DFT results

- MnCo2Ni9 (space group P4/mmm): MEAM (force field) atomic volume 11.1 Å³ per atom
- CoPdSi (space group P4/nmm, no. 129): MS-B86bl atomic volume 13.4 Å³ per atom
- NaBaP (space group F-43m, no. 216): SCAN atomic volume 32.9 Å³ per atom [observed: NaBaP (P-62m): volume = 28.37 Å³/atom (diffraction)]
- C5H5ClIN (space group P21/m, no. 11), uniaxial strain ε = -1.5% along [001]: rVV10 atomic volume 13.8 Å³ per atom [observed: unstrained C5H5ClIN (P21/m): volume = 14.63 Å³/atom (295 K, diffraction)]
- BaRhPO6 (space group P-31c, no. 163): MACE-MPA-0 (machine-learned potential) atomic volume 14.2 Å³ per atom
- ordered TiW0.5Mo0.5Co4 (space group P3m1, no. 156): EAM (force field) atomic volume 13.0 Å³ per atom
- Mg2Pt4B (space group Cmmm), at 9 GPa: DFT-PBEsol atomic volume 14.1 Å³ per atom
- TiNiSi2 (space group Pmn21, no. 31): HISS+SOC atomic volume 12.6 Å³ per atom